Cl6RbRe (space group R-3), (10-10)-plane biaxial strain: +1%, cell clamped out of plane
functional: r2SCAN meta-GGA
nearest-neighbor distance averaged over all atoms: 2.472 Å
shortest center-to-vertex distance in the Rb coordination polyhedron: 3.534 Å
longest center-to-vertex distance in the Rb coordination polyhedron: 3.674 Å

Ga3GdO6 (space group R3)
functional: PET-OMat-S (machine-learned potential)
remark: without LO-TO splitting
highest Γ-point phonon frequency: 632 cm⁻¹

NbO6ScSr2 (space group Fm-3m), using the Ba2ScNbO6 cell parameters
functional: DD-r²SCANH
calculated Eg (direct): 4.892 eV

Hf2In3Mg6Zr (space group C2/m)
functional: HSE06 hybrid DFT
electronic DOS in a window of about ±0.4 eV centered on the Fermi energy: 0.358 states/eV per atom
mixing energy relative to Mg2HfIn and Mg2ZrIn in the P4/mmm structure: -0.282 meV/atom

AgNNi3 (space group Pm-3m)
functional: DFT-LDA
magnetization M: 0.00 Bohr magnetons per atom

Sc2Te2S (space group C2/c)
functional: LAK
remark: doubtful: it includes the strain energy of another functional's geometry
mixing energy relative to Sc2S3 and Sc2Te3 in the C2/c structure: 69.09 meV/atom

AlGa4InNP5 (space group Cm)
functional: rev-vdW-DF2
remark: doubtful: it includes the strain energy of another functional's geometry
enthalpy of formation: -0.37 eV atom⁻¹

Au6BiSb3Sn2 (space group Amm2)
functional: DFT (PBEsol)
enthalpy of formation: -0.07 eV atom⁻¹

AgSe2Y (space group P-3m1)
functional: PET-OMAD-S+D3(BJ) (machine-learned potential)
bulk modulus K: 70 GPa

Al3Ru4Si (space group Pmmm)
functional: HSE06 hybrid DFT
lowest zone-centre optic mode frequency (negative when imaginary): 119.8 cm⁻¹

KNCO (space group R3m)
functional: SevenNet-0 (machine-learned potential)
enthalpy of formation: -1.08 eV atom⁻¹

AgGaGeSe4 (space group I-4)
functional: DFT (PBEsol)
average electron effective mass: 0.13 mₑ

Co3LuScTi (space group C2/m)
functional: DFT (PBEsol)
enthalpy of formation: -0.32 eV atom⁻¹

Cu2ZnSnSe4 (space group I-42m), +1% biaxial strain in the (110) plane
functional: PET-OMAD-S (machine-learned potential)
remark: without LO-TO splitting
highest Γ-point phonon frequency: 219 cm⁻¹
measured: unstrained Cu2ZnSnSe4 (I-4): highest zone-centre phonon 236 cm⁻¹ (powder, Raman)

C4CrSi2W (space group P3m1)
functional: DFT (PBEsol)
electronic DOS in a window of about ±0.2 eV centered on the Fermi energy: 0.411 states/eV per atom
spin polarisation of the electronic states near the Fermi level: 11.04 %
Hill-averaged shear modulus GH: 96.93 GPa
VRH Young's modulus: 253.2 GPa
C11: 377.5 GPa
C12: 108.4 GPa

N3RuTiW (space group P-6)
functional: AM05
remark: doubtful: it includes the strain energy of another functional's geometry
enthalpy of formation: -0.58 eV atom⁻¹

AlGeTa4 (space group I422)
functional: HSEsol+SOC
calculated band gap Eg: 0.00 eV

F6FrRu (space group R-3m)
functional: HSE03
magnetization M: 0.38 Bohr magnetons per atom

α-krypton difluoride
functional: HSE06+D3
lattice parameter along the a axis: 4.270 Å
cell length c: 6.584 Å
crystallographic density Dx: 3.369 g/cc
nearest-neighbor distance averaged over all atoms: 1.878 Å
shortest center-to-vertex distance in the Kr coordination polyhedron: 1.878 Å
longest center-to-vertex distance in the Kr coordination polyhedron: 1.878 Å
measured: a = 4.179, c = 6.489 Å (single crystal, 148 K, single-crystal X-ray diffraction); KrF2 (solid): density 3.24 g/cm³ (tetragonal, calculated from lattice constants, X-ray)

Hf3S5Se (space group R3)
functional: HSE06+D3(BJ)
bulk modulus K: 45 GPa

Br2K (space group C2/m), (100) biaxial strain, ε = +1.5%
functional: r2SCAN meta-GGA
strain-induced change in total energy: 0.647 meV/atom
mean in-plane stress σ∥ (positive = tensile): 0.176 GPa

Mo3Rh2Cu3 (space group P-4m2)
functional: HSE06 hybrid DFT
electronic DOS in a window of about ±0.2 eV centered on the Fermi energy: 0.477 states/eV per atom

quicklime (CaO) (space group P4_2/mnm)
functional: r2SCAN meta-GGA
lowest zone-centre optic mode frequency (negative when imaginary): 73.07 cm⁻¹

CaCoGe2Mn (space group I-4m2), (001) biaxial strain, ε = +1%
functional: DFT-LDA
electronic DOS in a window of about ±0.2 eV centered on the Fermi energy: 0.709 states/eV per atom
spin polarisation of the electronic states near the Fermi level: -42.29 %
largest atomic spin magnetic moment: 2.147 μB

La2Rh (space group Fm-3m)
functional: HSE06 hybrid DFT
lowest zone-centre optic mode frequency (negative when imaginary): 73.03 cm⁻¹

CaGa6Li3Ru2 (space group R3m)
functional: SOGGA
enthalpy of formation: -0.32 eV atom⁻¹

Cu2HgSSe3Ti (space group Cm)
functional: DFT-LDA
remark: doubtful: it includes the strain energy of another functional's geometry
enthalpy of formation: -0.50 eV atom⁻¹

SnPbSi2O8 (space group P2/m)
functional: DFT-LDA
atomic volume: 10.1 A^3/atom

BGe2LaRu2 (space group P4/mmm)
functional: PET-OMAD-S (machine-learned potential)
bulk modulus K: 145 GPa

BrHORb2 (space group P2_1/m), uniaxial strain ∥ [001]: +1%, transverse dimensions constant
functional: DFT (PBEsol)
remark: without LO-TO splitting
highest Γ-point phonon frequency: 3640 cm⁻¹

Al4AuGaSc (space group P4/mmm)
functional: revTPSS
enthalpy of formation: -0.31 eV atom⁻¹

sinoite (disilicon dinitride oxide)
functional: DFT (PBEsol)
elastic-constant Debye temperature TD: 829.4 K